Benchmark for Ba2Ti2Fe2As4O (I4/mmm)

### Lattice constant a
| source | value | notes |
|---|---|---|
| DFT-PBEsol | 3.987 Å | calculated |
| experiment | 4.028 Å | intergrowth of BaFe2As2 and BaTi2As2O |
| experiment | 4.028 Å | 298 K, diffraction |

### Lattice constant c
| source | value | notes |
|---|---|---|
| DFT-PBEsol | 26.47 Å | calculated |
| experiment | 27.344 Å | 298 K, diffraction |
| experiment | 27.344 Å | intergrowth of BaFe2As2 and BaTi2As2O |